Computed values

With PBEsol+SOC, we obtain for NdIrSi3 (I4mm) (on the lattice of NdCoSi3) a magnetic moment of 0.63 μB per atom. With DFT-PBEsol, we obtain for YMn2SiP (I4mm) a magnetic moment of 0.65 μB per atom. With r2SCAN+SOC, we obtain for OsHBr6 (C2/m) (at 4 GPa) a magnetic moment of 0.00 μB per atom. With mBEEF, we obtain for Ni2AuZn (C2/m) a magnetic moment of 0.21 μB per atom. With DFT-PBEsol, we obtain for Cr3Si (Fm-3m) (+1.6% uniaxial strain along [001], other dimensions held) a magnetic moment of 0.27 μB per atom. Calculations on MnCoNi3 (Cm) with DFT (LDA) yield a magnetic moment of 0.92 μB per atom. With AM05, we obtain for Cr6PdPtN2 (Fm-3m) (+6.75% shear strain between [001] and [110]) a magnetic moment of 0.00 μB per atom. Calculations on Hf2FeZn3 (R-3m) with DFT-PBEsol yield a magnetic moment of 0.00 μB per atom. With r2SCAN+SOC, we obtain for LiFeF6 (P312) a magnetic moment of 0.37 μB per atom. Calculations on Ba2CuAuO4 (P4/mmm) (-3% biaxial strain in the (100) plane, other dimensions held) with DFT-HSE06 yield a magnetic moment of 0.00 μB per atom. Calculations on LaMnBiO6 (P312) with B1WC (remark: not the ground state) yield a magnetic moment of 0.33 μB per atom. With HISS, we obtain for TiMoS3Te (P3m1) a magnetic moment of 0.01 μB per atom. With DFT (LDA), we obtain for CoCu7 (Fmmm) a magnetic moment of 0.00 μB per atom. With DFT (LDA), we obtain for TiMn7Ge4 (C2/m) a magnetic moment of 0.78 μB per atom. Calculations on NbPd2Cu (P4/mmm) with MGGAC (remark: doubtful: a missing or small moment may come from starting with too little spin, or none) yield a magnetic moment of 0.00 μB per atom. Calculations on Mg2Sc6FeCo3 (I4mm) with PBEsol+SOC yield a magnetic moment of 0.00 μB per atom. Calculations on CoCuPt8 (Cmmm) with PBEsol+SOC yield a magnetic moment of 0.29 μB per atom. Calculations on Fe2CoIr6 (P-31m) with r2SCAN+SOC yield a magnetic moment of 0.90 μB per atom. Calculations on CaLaPrZn (I4/mmm) with DFT-PBEsol yield a magnetic moment of 0.69 μB per atom. With v2-sregTM, we obtain for NbVF6 (I4/mmm) a magnetic moment of 0.00 μB per atom. Calculations on L10 NiFe (P4/mmm) (-1.5% uniaxial strain along [100]) with DFT-HSE06 yield a magnetic moment of 2.06 μB per atom. As measured, unstrained Fe0.5Ni0.5 (alloy, Fm-3m) has a saturation moment per atom of 1.69 μB (experimental value quoted from Swartzendruber et al.). With PBEsol+SOC, we obtain for MnAlH6 (R-3) a magnetic moment of 0.26 μB per atom. With DFT-HSE06, we obtain for CrNiIrPt (Pmmm) a magnetic moment of 1.09 μB per atom. Calculations on VCl2 (C2/m) (+4.5% shear strain between [010] and [001]) with r2SCAN+D3(BJ) yield a magnetic moment of 0.00 μB per atom. Calculations on Ti4Al (I4/m) (on the lattice of Zr4Al) with PBEsol+SOC yield a magnetic moment of 0.15 μB per atom. With DFT-PBEsol, we obtain for GdTaO4 (P2/c) (-1% biaxial strain in the (001) plane) a magnetic moment of 1.17 μB per atom. In experiments on unstrained GdTaO4 (C2/c), the saturation moment per atom is 1.147 μB (powder, saturating magnetisation at 2 K and 9 T). With SCAN+rVV10, we obtain for CrNiP (P-62m) a magnetic moment of 1.00 μB per atom. When CrNiP (Pnma) is measured, the net moment is 0.272 μB/atom (with 9.7% by weight of a second CrNiP phase, at 4.2 K, from an Arrott plot of magnetisation, on a polycrystal). Calculations on MnCu8 (I4/mmm) with HSEsol (remark: not the ground state) yield a magnetic moment of 0.50 μB per atom. With HSEsol, we obtain for MnNi2 (Fd-3m) (remark: not the ground state) a magnetic moment of 1.87 μB per atom. With DFT-HSE06, we obtain for BaLaCoO4 (I4mm) (remark: doubtful: it relaxed to a cell whose proportions differ from the given one's by over 8%) a magnetic moment of 0.29 μB per atom. With r2SCAN+rVV10, we obtain for CdV2Te4 (C2/m) (on the lattice of MgV2Te4) a magnetic moment of 0.57 μB per atom. With PBEsol+SOC, we obtain for Ba2OsInO6 (Fm-3m) (remark: not the ground state) a magnetic moment of 0.27 μB per atom.